Computed values

Calculations on trigonal Tl2SnF6 (space group P-3m1) with GGA-PBE yield a B0 of 24 GPa.
With GGA-PBEsol, we obtain for PbSi5C6 (space group P31m) a B0 of 198 GPa.
With r²SCAN, we obtain for orthorhombic GaAlNSb (space group Pmm2) a B0 of 61 GPa.
With PET-OMat-S (machine-learned potential), we obtain for orthorhombic Co2RhAl (space group Immm) a B0 of 184 GPa.
Calculations on lonsdaleite (C) (space group P63/mmc) with GGA-PBEsol yield a B0 of 452 GPa. In the lab, C (diamond, Fd-3m) shows a bulk modulus of 444.8 GPa (single crystal, natural isotopic composition, 1.1% 13C, Brillouin scattering).
With PET-OMat-S (machine-learned potential), we obtain for HfW4C5 (space group R-3m) a B0 of 312 GPa.
Calculations on cubic perovskite BaNbO3 (space group Pm-3m) with PET-OMat-S (machine-learned potential) yield a B0 of 160 GPa.
Calculations on tetragonal ordered CdSe0.8Te0.2 (space group I-4m2) with PET-MAD-S 1.6 (machine-learned potential) yield a B0 of 45 GPa.
Calculations on rock-salt LiH with SCAN yield a B0 of 36 GPa. Experimentally, it has a bulk modulus of 33.7 GPa.
Calculations on trigonal TiO2 (space group P3221) with GFN1-xTB (tight binding) yield a B0 of 59 GPa. As measured, TiO2 (rutile, P42/mnm) has a bulk modulus of 209 GPa (ultrasonic).
With MACE-MPA-0 (machine-learned potential), we obtain for tetragonal AuAgMg2 (space group P4/mmm) a B0 of 66 GPa.
With MACE-MPA-0 (machine-learned potential), we obtain for LiRu2CuO6 (space group R32) a B0 of 181 GPa.
Calculations on cubic V6CuNi (space group Pm-3) with MACE-MPA-0 (machine-learned potential) yield a B0 of 134 GPa.
With rVV10, we obtain for rock-salt ScN a B0 of 198 GPa. As measured, it has a bulk modulus of 221 GPa (powder, synchrotron XRD in a diamond anvil cell to 53.9 GPa).
With MACE-MPA-0 (machine-learned potential), we obtain for rhombohedral HfVCSi (space group R3m) a B0 of 134 GPa.
Calculations on rhombohedral ordered SnS1.75Se0.25 (space group R3m) with DFT-LDA yield a B0 of 44 GPa.
With PET-OMat-S (machine-learned potential), we obtain for trigonal ordered In0.25Ga0.75Sb (space group P3m1) a B0 of 41 GPa.
With GGA-PBEsol, we obtain for cubic NiSe (space group Fm-3m) a B0 of 132 GPa.
Calculations on tetragonal NaZnAs (space group P4/nmm) with PET-OMat-S (machine-learned potential) yield a B0 of 34 GPa.
With PET-OMat-S (machine-learned potential), we obtain for cubic Fe3Sb (space group Pm-3m) a B0 of 95 GPa.
With PET-OMAD-S (machine-learned potential), we obtain for cubic HfAs (space group Fm-3m) a B0 of 133 GPa.
Calculations on orthorhombic Se (space group Pmma) with DFT-LDA yield a B0 of 67 GPa. When Se (phase not stated) is measured, the bulk modulus is 9.1 GPa (measurement temperature between 1 and 300 K).
Calculations on monoclinic Ir5CoSi2Ge (space group Pm) with MACE-MPA-0 (machine-learned potential) yield a B0 of 262 GPa.
With AM05, we obtain for cubic Mg2Sn a B0 of 44 GPa. Experimentally, it has a bulk modulus of 41.66 GPa (298 K, adiabatic).
Calculations on w-AlN with PET-OMAD-S (machine-learned potential) yield a B0 of 193 GPa. Measurements on AlN (P63mc) find a bulk modulus of 208 GPa (wurtzite, powder, high-pressure XRD).
Calculations on rhombohedral PbSnS2 (space group R-3m) with DFT-LDA yield a B0 of 65 GPa.
With PET-OMAD-S (machine-learned potential), we obtain for monoclinic ordered Zr0.75Ti0.25Si (space group Pm) a B0 of 138 GPa.
Calculations on Mn2Co5Pt3 (space group P3m1) with PET-OMat-S (machine-learned potential) yield a B0 of 179 GPa.
With MACE-MPA-0 (machine-learned potential), we obtain for orthorhombic Ta2NbC3 (space group Immm) a B0 of 368 GPa.
Calculations on trigonal CdCu2O3 (space group P3m1) with SevenNet-l3i5 (machine-learned potential) yield a B0 of 111 GPa.
Calculations on Heusler Ru2TiSn (space group Fm-3m) with GGA-PBEsol yield a B0 of 229 GPa.
With PET-OMat-S (machine-learned potential), we obtain for FeNi7 (space group C2/m) a B0 of 183 GPa.